When MoZr2TiN4 (Pmm2) is calculated with HSE06 hybrid DFT (remark: doubtful: it includes the strain energy of another functional's geometry), the E_form is -1.38 eV/atom. We ran DFT (PBEsol) on SnAuAg4 (C2, monoclinic) (uniaxially strained by -3.6% along [001], zero transverse strain) and found that its lowest optical phonon frequency at Γ (imaginary shown as negative) is 72.14 cm⁻¹. When NbV3Ta2 (R-3m, rhombohedral) is calculated with DFT (PBEsol), the atomic volume is 15.5 Å³/atom. Experiment gives unstrained Al2O3 (R-3c) a band gap of 8.8 eV. When Al2O3 (R3m, rhombohedral) (+2.4% (10-10) biaxial strain) is calculated with M06-SX, the computed VBM–CBM gap is 6.42 eV. When CaBa4Se5 (R-3m, rhombohedral) is calculated with r2SCANh, the computed VBM–CBM gap is 2.83 eV. When Sn2MoS6 (R-3, rhombohedral) is calculated with rVV10, the polycrystalline shear modulus in the Voigt-Reuss-Hill approximation is 23.25 GPa, the Hill-averaged Young's modulus is 58.66 GPa, the C11 is 122.7 GPa, the C12 is 32.74 GPa, the C13 is 20.95 GPa and the C33 is 37.78 GPa. We ran r2SCAN meta-GGA on HfCs2Cl4Br2 (I4/mmm, tetragonal) (remark: doubtful) and found that its me* is 1.83 mₑ. We ran HSE06 hybrid DFT on SnZn2GeN4 (I-4, tetragonal) and found that its C13 is 137.7 GPa, its C33 is 240.8 GPa, its C44 is 126.7 GPa, its Poisson's ratio from the Hill-averaged bulk and shear moduli is 0.281, its polycrystalline longitudinal sound velocity is 6.683 km s⁻¹ and its aggregate shear-wave velocity VS is 3.688 km s⁻¹. When BiVO5 (C2/c, monoclinic) (+0.75% (001) biaxial strain) is calculated with HSE06 hybrid DFT, the computed minimum direct band gap is 2.292 eV. When AgNiLa2 (P4/mmm, tetragonal) is calculated with HSE06 hybrid DFT (remark: doubtful: it includes the strain energy of another functional's geometry), the E_form is -0.23 eV/atom. We ran r2SCAN meta-GGA on SnGaMg4 (P4/mmm, tetragonal) and found that its atomic volume is 24.1 Å³/atom. When MgCs2I4 (I4/mmm, tetragonal) is calculated with r2SCAN+D3(BJ)-ATM, the mean high-frequency relative permittivity is 3.219, the directionally averaged long-wavelength refractive index is 1.794 and the birefringence (ne − no) is -0.026.